Simulation summary

compound  symmetry  case  method  result  experiment
VCo2NiSi2  P21/m, monoclinic  -  DFT (PBE)  calculated energy gap 0.0 eV  -
SnMoTe4  P21/m  -  DFT-LDA  calculated energy gap 0.0 eV  -
trigonal Se  P3121, trigonal  -  r²SCAN+D3(BJ)  cell volume per atom 27 Å³/atom  volume = 27.10 Å³/atom (diffraction)
Fe2Pt  R32, rhombohedral  -  MACE-MPA-0 (machine-learned potential)  cell volume per atom 14 Å³/atom  -
InPNi2O6  R3, rhombohedral  -  DFT (PBEsol)  density 6.206 g cm⁻³; average nearest-neighbor distance 1.824 Å; cell parameter a 4.977 Å; cell parameter along the c axis 13.44 Å; mean distance between the phosphorus site and the 6 closest atoms 1.739 Å  -
CoF2  P42/mnm, tetragonal  -1.6% (001) biaxial strain  DFT (PBEsol)  out-of-plane strain normal to (001) 1.504 %  -
ordered Mg0.5Zn0.5O  P-4m2, tetragonal  -0.8% (110) biaxial strain  DFT (PBE)  electron band mass 0.27 m0  -
ordered GeS0.5Se0.5  R-3m, rhombohedral  -  DFT-LDA  Voigt–Reuss–Hill shear modulus 55.86 GPa; modulus of elasticity (Hill average) 133.4 GPa; C11 142.7 GPa; C12 28.71 GPa; C13 46.99 GPa; C33 122.0 GPa  -